Computed values

compound; space group; system; method; remark; result; observed
MgTiF6; Fm-3m, No. 225; -; SevenNet-0+D3(BJ) (machine-learned potential); -; enthalpy of formation -3.45 eV atom⁻¹; -
Rb2NaAgTiSe4; C222, No. 21; under 4 GPa pressure; DFT-r2SCAN; without LO-TO splitting; highest-frequency Γ mode without LO–TO splitting 354 cm-1; -
kagome FeGe; -; -; DFT-PBEsol; -; net magnetic moment μ 0.64 μB/atom; FeGe (cubic B20, P213): saturation moment per atom = 0.5 μB
D019 Ti3In; P63/mmc; -; DFT-PBEsol; -; atomic volume 17.5 Å³/atom; -